Benchmark for CsTbSiS4 (P212121)

Volume: measured: 26.80 Å³/atom (diffraction) | calculated: r2SCAN+rVV10 26.44 Å³/atom